Simulation summary

PBE+D3 gives olivine-type beryllium aluminium oxide a C33 of 500 GPa, a C44 of 140 GPa and a C66 of 140 GPa.
r2SCAN+rVV10 gives rhombohedral LiSn2As2 in R-3m an average volume per atom of 23.3 A^3/atom.
GGA-PBEsol predicts that fluorite zirconium(IV) oxide has a unit-cell parameter a of 5.064 Å. In experiments on it, a = 5.1 Å (fluorite).
RPBE predicts that D019 Mg0.75Cd0.25 has a longitudinal velocity of sound of 4.28 km s⁻¹, a shear-wave speed of 2.35 km s⁻¹ and a Debye temperature of 274 K. As measured, Mg3Cd (P63/mmc) has a Debye temperature of 290 K (measured at about half the Debye temperature).
HSE gives orthorhombic silver(I) iodate in Pca21 a computed direct gap Eg^dir of 4.11 eV. Experiment gives AgIO3 (Pca21) a band gap of 3.4 eV (approximate value).
PBE0 gives Sr2SnSe5 in P21212 a computed Eg of 2.54 eV.
LAK predicts that B1 yttrium(III) nitride has a unit-cell parameter a of 4.935 Å. Measurements on it find a = 4.877 Å (NaCl type, 296 K).
vdW-DF-cx predicts that rhombohedral Sc3CrO6 in R-3 has a Cr spin magnetic moment ms of 2.38 μ_B.
rVV10 gives α-tungsten monoboride an average volume per atom of 10.6 A^3/atom. Experiment gives it a volume of 10.27 Å³/atom (diffraction).
r2SCAN+rVV10 predicts that zircon-type gadolinium orthovanadate has a modulus of elasticity in shear (isotropic) of 48.6 GPa, an E (polycrystalline average) of 131 GPa, a ν_iso of 0.344, a C11 of 253 GPa, a C12 of 48.4 GPa and a C13 of 87.7 GPa.
r2SCAN+rVV10 gives cubic plumbous fluoride in Fm-3m a TO(Γ) frequency of 115 cm^-1. As measured, PbF2 (Fm-3m) has a zone-centre TO phonon of 103 cm⁻¹ (fluorite, F1u mode, infrared).
rVV10 predicts that sursassite (Mn2Al3Si3O11(OH)3) has an E_form of -2.44 eV per atom.
HSE gives wolframite-type manganese(II) molybdate (remark: of the electrons alone, at long wavelengths) a n of 2.27 and a birefringence Δn of 0.218. Measurements on MnMoO4 (C2/m) find a refractive index of 2.11 (mean index, strongly birefringent).
BEEF-vdW predicts that alpha-diiron trioxide has a Fe spin magnetic moment ms of 3.46 μ_B. Experimentally, it has an ordered moment of 4.9 μB (hematite, for Fe, bulk).
PBE0 gives tetragonal dicalcium magnesium disilicate in P-421m an optical permittivity ε_opt of 2.65.
PBE0 gives ferroelectric tin hexathiohypodiphosphate (remark: it relaxed far from the starting structure) a computed direct gap Eg^dir of 3.66 eV.
r2SCAN+D3 gives chalcopyrite CdGeP2 in I-42d (remark: of the electrons alone, at long wavelengths) a n of 3.27 and a birefringence Δn of 0.0180. Experimentally, it has a refractive index of 3.15 (chalcopyrite, at 10600 nm) and a size of the birefringence of 0.0551 (at 850 nm, optically positive, prism).
B3LYP predicts that orthorhombic dithorium trisulfide in Pnma has a unit-cell parameter a of 10.949 Å, a cell parameter along the b axis of 3.970 Å and a cell length c of 11.279 Å. When it is measured, a = 10.99, b = 3.96, c = 10.85 Å (diffraction, on the paper's own axes).
GGA-PBEsol gives alpha-titanium a modulus of elasticity in shear (isotropic) of 47.1 GPa, an E (polycrystalline average) of 125 GPa, a ν_iso of 0.326, a C11 of 184 GPa, a C12 of 88.4 GPa and a C13 of 83.0 GPa. Measurements on it find a shear modulus of 44 GPa, a Young's modulus of 116 GPa (α, hcp, annealed), a Poisson's ratio of 0.31 (polycrystal, 298 K), a C11 of 162.4 GPa (hcp, single crystal, 298 K), a C12 of 92 GPa (α, hexagonal close-packed, single crystal, 298 K, adiabatic) and a C13 of 69 GPa (hcp, single crystal, 298 K).
PBE+D3 predicts that tetragonal Ti2Ag in I4/mmm has a unit-cell parameter a of 2.887 Å and a cell length c of 11.888 Å. In experiments on it, a = 2.96, c = 11.85 Å (MoSi2 type (C11b), converted to the accepted unit cell).
r²SCAN gives L12 ZrRh3 a modulus of elasticity in shear (isotropic) of 121 GPa, an E (polycrystalline average) of 308 GPa, a ν_iso of 0.277, a C11 of 345 GPa, a C12 of 173 GPa and a C13 of 173 GPa.
vdW-DF2 predicts that defect chalcopyrite cadmium indium telluride has an E_form of -0.39 eV per atom.
PET-OMat (a learned potential that was trained on PBE), at its own relaxed structure and not DFT's predicts that NiAs-type PtSn has an average volume per atom of 20.8 A^3/atom. In experiments on it, the volume is 19.78 Å³/atom (diffraction).
GGA-PBEsol gives Heusler Ni2TiGa in Fm-3m an average volume per atom of 12.3 A^3/atom. As measured, Ni2TiGa (Fm-3m) has a volume of 12.71 Å³/atom (diffraction).